Calculated properties

When MgSb2Te4 in R-3m is calculated with r2SCAN+rVV10, the root-mean-square displacement of Mg along one axis at 0 K is 0.065 Å, the root-mean-square displacement of Sb along one axis at 0 K is 0.043 Å and the root-mean-square displacement of Te along one axis at 0 K is 0.041 Å.
When holes in YbGa2 in P63/mmc is calculated with r2SCAN + SOC (remark: The undoped crystal's own electrons and holes change the coefficient by 10 μV/K or more up to 10²¹ per cm³ at 300 K, up to 10²¹ at 600 K and up to 10²¹ at 900 K, and the second set's often at heavier doping and lower temperature too. Those values, of which some even have their sign reversed, hang on the overlap, and on giving electrons and holes the same relaxation time. r2SCAN can close a real gap), the S (900 K, doping 1e+18 cm⁻³) is -72 μV/K, the S (900 K, doping 1e+19 cm⁻³) is -72 μV/K, the S (900 K, doping 1e+20 cm⁻³) is -72 μV/K and the S (900 K, doping 1e+21 cm⁻³) is -77 μV/K.
When orthorhombic Ag2SO4 is calculated with r2SCAN + SOC, the S (undoped, τ ∝ 1/DOS, 900 K) is -930 μV/K.
When holes in Hf2TiPt4Sb4 in I-42m is calculated with r2SCAN + SOC (remark: The undoped crystal's own electrons and holes change the coefficient by 10 μV/K or more up to 10¹⁸ per cm³ at 900 K, and the second set's often at heavier doping and lower temperature too. Those values hang on the gap, and on giving electrons and holes the same relaxation time. HSE06 gives these bands a gap of 1.19 eV), the S (900 K, doping 1e+18 cm⁻³) is 484 μV/K, the S (900 K, doping 1e+19 cm⁻³) is 510 μV/K, the S (900 K, doping 1e+20 cm⁻³) is 318 μV/K and the S (900 K, doping 1e+21 cm⁻³) is 139 μV/K.
We ran r2SCAN on Lu2GeO5 in P21/c (600 K) and found that its frequency at which the normalised accumulated lattice thermal conductivity reaches 50% is 43 cm^-1 and its frequency at which the normalised accumulated lattice thermal conductivity reaches 90% is 153 cm^-1.
When SiP2O7 in P63/m is calculated with r2SCAN (remark: has imaginary modes), the frequency of the most unstable phonon mode is -36 cm^-1, the maximum phonon frequency is 1297 cm^-1 and the highest Γ-point LO phonon wavenumber is 1292 cm^-1.
We ran r2SCAN on Sr3RhTi2O9 in P-3m1 and found that its Ti–O nearest-neighbor distance is 1.94 Å, its Rh–O nearest-neighbor distance is 1.97 Å and its Sr–O nearest-neighbor distance is 2.76 Å.
When GaAlN2 in P3m1 is calculated with HSE06, the electronic dielectric constant is 4.61, the real part of the refractive index is 2.15, the double refraction is 0.033, the normal-incidence reflectivity from ε∞ is 0.133 and the electronic part of the polarisability (αel) is 5.68 Å³ per formula unit. Experiment gives Al0.5Ga0.5N (alloy, P63mc) an electronic permittivity of 4.4 (film, in the basal plane, infrared ellipsometry).